| compound | space group | case | method | remark | volume [Å³ per atom] | experiment |
|---|---|---|---|---|---|---|
| TiRh4Zn2Ge | P4/mmm | +2% biaxial strain in the (001) plane | HSE06 | - | 14 | - |
| Hf2NiCu3AlGa | P3m1 | at 2.5 GPa | GGA-PBEsol | - | 14 | - |
| Pu2Fe intermetallic | P-62m | - | GGA-PBEsol | doubtful | 19 | - |
| C2H4N2Te2 | P2_1/c | - | r2SCAN+D3(BJ) | - | 16 | - |
| Ga4PAsSb2 | Cm | - | PET-OMat-S (machine-learned potential) | - | 26 | - |
| Nb2WMoCo8 intermetallic | P3m1 | - | r2SCAN+rVV10 | doubtful: a missing or small moment may come from starting with too little spin, or none | 12 | - |
| tin niobate | C2/c | +4.5% (001) biaxial strain | GGA-PBEsol | - | 14 | unstrained SnNb2O6 (C2/c): volume = 12.87 Å³/atom (diffraction) |
| Nb2Ir3Ru3 intermetallic | P-3m1 | - | GGA-PBEsol | - | 14 | - |
| Sr2BaBN3 | P4/mmm | - | BEEF-vdW | - | 20 | - |
| Be2HgSSe2 | Cmc2_1 | - | GGA-PBEsol | - | 19 | - |
| cadmium mercury zinc selenide CdHg3Zn4Se8 | P3m1 | -1.6% (10-10) biaxial strain | Stillinger-Weber (force field) | - | 25 | - |
| ZrSe3 | P21/m | +1.6% uniaxial strain along [001] | rev-vdW-DF2 | - | 24 | unstrained ZrSe3 (P21/m): volume = 23.89 Å³/atom (diffraction) |
| Ni6Ge2Si | P-62m | - | PET-OMat-S (machine-learned potential) | - | 12 | - |
| Pd4Co5 intermetallic | I4/mmm | spin-unpolarized | GGA-PBEsol | - | 12 | - |
| Zn7S3SeTe3 | R3m | - | r²SCAN | - | 20 | - |
| strontium calcium phosphide SrCaP4 | C2 | P = 3 GPa | PET-OMat-S (machine-learned potential) | doubtful: it relaxed to a cell whose proportions differ from the given one's by over 8% | 21 | - |